First-principles data

crystal & symmetry & functional & remark & computed band gap [eV] & measured \\
\hline
FeSbO4 & I41md & r2SCAN+U & - & 1.88 & - \\
cubic Ba2ZnTeO6 & Fm-3m & HSE06 & - & 2.62 & Ba2ZnTeO6 (12-layer polytype, R-3m): band gap = 3.52 eV (powder, UV-visible absorption) \\
monoclinic platinum boride Pt5B2 & C2/c & r²SCAN & - & 0.00 & - \\
tetragonal potassium calcium phosphide KCaP & P4/nmm & HSE06 & - & 2.41 & - \\
orthorhombic TbCoGa intermetallic & Pnma & r²SCAN & 4f levels left out & 0.00 & - \\
cubic zirconium palladium antimonide Zr3Pd4Sb4 & P-43m & HSE06 with spin-orbit coupling & - & 0.91 & - \\
tetragonal Ag2CuAsSe4 & I-4 & HSE06 & - & 0.41 & - \\
D022 tantalum trialuminide & I4/mmm & r²SCAN & - & 0.00 & band gap = 0 eV (metallic, no gap) \\
orthorhombic cadmium zinc manganese telluride CdZnMnTe3 & Imm2 & HSE06 & - & 2.18 & - \\
hexagonal manganese nickel germanide MnNi3Ge2 & P63/mmc & r²SCAN & - & 0.00 & - \\
Ga2S3 & Imm2 & r2SCAN+rVV10 & - & 1.96 & Ga2S3 (Cc): band gap = 3.2 eV \\
Cs2PdAs2 & Cmcm & HSE06 & - & 0.00 & - \\
Cu2MgSiSeS3 & Cm & HSE06 & - & 2.71 & - \\
cubic Laves phase LaRu2 & - & r²SCAN & - & 0.00 & band gap = 0 eV (a metal, no gap) \\
cubic Al8Sb7P & F-43m & GW (G0W0@r2SCAN) & - & 1.50 & - \\
monoclinic Ba3Y2Cu2PtO10 & C2/m & HSE06 & - & 3.48 & - \\
tetragonal Y2Ni2In intermetallic & P4/mbm & HSE06 & - & 0.00 & - \\
half-Heusler TiRhSb & F-43m & r2SCANh & - & 1.50 & - \\
hexagonal Ba2Sr(CO3)3 & P63mc & HSE06 & - & 6.12 & - \\
orthorhombic silicon monotelluride (SiTe) & Cmc21 & HSE06 & - & 0.99 & SiTe (amorphous): optical gap = 1.24 eV (mobility edge to mobility edge transition, pump-probe reflectivity) \\
tetragonal RbGa3 intermetallic & I-4m2 & HSE06 & - & 0.58 & - \\
monoclinic TlBiP2S6 & P21 & HSE06 & - & 2.46 & optical gap = 1.81 eV (at 298 K, by diffuse reflectance) \\
orthorhombic InAsSe & Pnma & DD-RSH-CAM with spin-orbit coupling & - & 1.46 & - \\
monoclinic sodium tin sulfide Na2Sn2S3 & C2/m & r2SCAN+rVV10 & - & 1.35 & - \\